formula	symmetry	case	method	remark	result	lab value
alpha-PbO2-type germania	-	substitutional Li on the Ge site, 1/8 substitution	r2SCAN	-	calculated maximum bandgap in the neighbourhood of the Fermi energy 2.341 eV; calculated energy gap between occupied and unoccupied states 0.000 eV	undoped GeO2 (rutile, P42/mnm): band gap 4.68 eV (10 K, optical absorption)
La2Sn2O7	Fd-3m	Sr substituting for La, 1 in 8	HISS	-	calculated maximum bandgap in the neighbourhood of the Fermi energy 5.266 eV; calculated energy gap between occupied and unoccupied states 0.000 eV; max. atomic spin moment ms 0.120 μ_B	undoped La2Sn2O7 (pyrochlore, Fd-3m): band gap 4.3 eV
Nb2Ir2GaBi	Fdd2	Pd substituting for Ir, 1 in 8	r2SCAN	-	calculated maximum bandgap in the neighbourhood of the Fermi energy 0.696 eV; calculated energy gap between occupied and unoccupied states 0.000 eV	-
V2Ag2MgBaO8	#147	substitutional Zr on the vanadium site, x_Zr = 25%	r2SCAN	-	calculated maximum bandgap in the neighbourhood of the Fermi energy 2.512 eV; calculated energy gap between occupied and unoccupied states 0.000 eV	-
Cd5MgTe6	#146	neutral Cd monovacancy (site 3 of 3), 24-atom host supercell	HSE06	doubtful: the moment doesn't fit the electron count, so bands are partly filled on this k-mesh	calculated maximum bandgap in the neighbourhood of the Fermi energy 1.482 eV; calculated energy gap between occupied and unoccupied states 0.000 eV; total spin moment per cell 0.750 μ_B; max. atomic spin moment ms 0.244 μ_B	-
SnPb3SSe3	#38	neutral Se monovacancy (next to 4 Pb and 2 Sn), 32-atom host supercell	HSE06	-	calculated maximum bandgap in the neighbourhood of the Fermi energy 0.384 eV; calculated energy gap between occupied and unoccupied states 0.384 eV	-
AlGa6P3As4	#8	substitutional Cd on the Ga site (site 3 of 6), 1/18 substitution	PBEsol	doubtful	calculated maximum bandgap in the neighbourhood of the Fermi energy 0.433 eV	-
SrSiV2O8	#147	neutral O monovacancy (3-fold site), 36-atom host supercell	r²SCAN0	doubtful	calculated maximum bandgap in the neighbourhood of the Fermi energy 3.695 eV	-
VCsCl6	#216	substitutional Ge on the vanadium site, 1/4 substitution	r2SCAN	-	calculated maximum bandgap in the neighbourhood of the Fermi energy 0.981 eV; calculated energy gap between occupied and unoccupied states 0.000 eV	-
M-type GdTaO4	C2/c	Ru substituting for Ta, 1 in 4	HSE06	doubtful	calculated maximum bandgap in the neighbourhood of the Fermi energy 2.377 eV	-
P4N6O	Pnnm	As substituting for P (next to 4 N), 1 in 16	DD-r²SCANH	-	calculated maximum bandgap in the neighbourhood of the Fermi energy 7.296 eV; calculated energy gap between occupied and unoccupied states 7.296 eV	-
silver tetracyanoborate (AgBC4N4)	#215	substitutional Cl on the Ag site, 1/4 substitution	optB88-vdW	-	calculated maximum bandgap in the neighbourhood of the Fermi energy 3.002 eV; calculated energy gap between occupied and unoccupied states 3.002 eV	-
Y2SiMoO8	C2	neutral Mo-on-Y antisite (site 1 of 2), 24-atom cell	DD-RSH-CAM	doubtful: the result may have an error that comes from the set-up or the analysis	calculated maximum bandgap in the neighbourhood of the Fermi energy 2.344 eV	-
AlTl2NaF6	#225	neutral Tl on the Al site, 40-atom host supercell	HSE06	-	calculated maximum bandgap in the neighbourhood of the Fermi energy 4.665 eV; calculated energy gap between occupied and unoccupied states 4.665 eV	-
TaLaBa2O6	#12	-	HSE06	-	calculated maximum bandgap in the neighbourhood of the Fermi energy 5.111 eV; calculated energy gap between occupied and unoccupied states 5.111 eV	-
Al3LaO6	#15	substitutional Y on the La site, 1/4 substitution	HSE06	-	calculated maximum bandgap in the neighbourhood of the Fermi energy 5.768 eV; calculated energy gap between occupied and unoccupied states 5.768 eV	-